DFT results

Calculations on TiSeO5 in C2/c with r²SCAN yield an atomic volume of 13.5 Å³/atom.
With r²SCAN+SOC, we obtain for ZrPt2In in P42/mmc an atomic volume of 18.4 Å³/atom.
With SOGGA11, we obtain for CuUBa2O6 in Fm-3m an atomic volume of 15.1 Å³/atom.
Calculations on Sn3Cd3Se5Te in C2/m with PET-OMAD-S (machine-learned potential) yield an atomic volume of 24.9 Å³/atom.
Calculations on Pt3CoSr2Si4 in P-4m2 with WC yield an atomic volume of 17.7 Å³/atom.
Calculations on PbGaZn4Ag2Ba2 in C2 (uniaxial [010] strain of -1.6%) with SOGGA yield an atomic volume of 22.7 Å³/atom.
With rVV10, we obtain for alpha-CF4 in C2/c (at 1 GPa) (remark: doubtful: two programs disagree under rVV10) an atomic volume of 11.6 Å³/atom. As measured, CF4 (C2/c) at ambient pressure has a volume of 13.32 Å³/atom (diffraction).
Calculations on Cr2TaB4 in Immm with r²SCAN yield an atomic volume of 8.7 Å³/atom.